{"formula": "TiSn3O8", "sg": "I-42m, No. 121", "xc": "vdW-DF-cx", "atomic volume [Å³/atom]": 11.3}
{"formula": "ZnMnSe2", "sg": "R3m, No. 160", "xc": "PBE", "atomic volume [Å³/atom]": 24.7}
{"formula": "ilmenite-type CaSnO3", "xc": "PET-MAD-S 1.6 (machine-learned potential)", "atomic volume [Å³/atom]": 13.4, "measured": "volume 13.29 Å³/atom (diffraction)"}
{"formula": "boron carbide (B13C2)", "xc": "PET-OMAD-S (machine-learned potential)", "atomic volume [Å³/atom]": 7.4}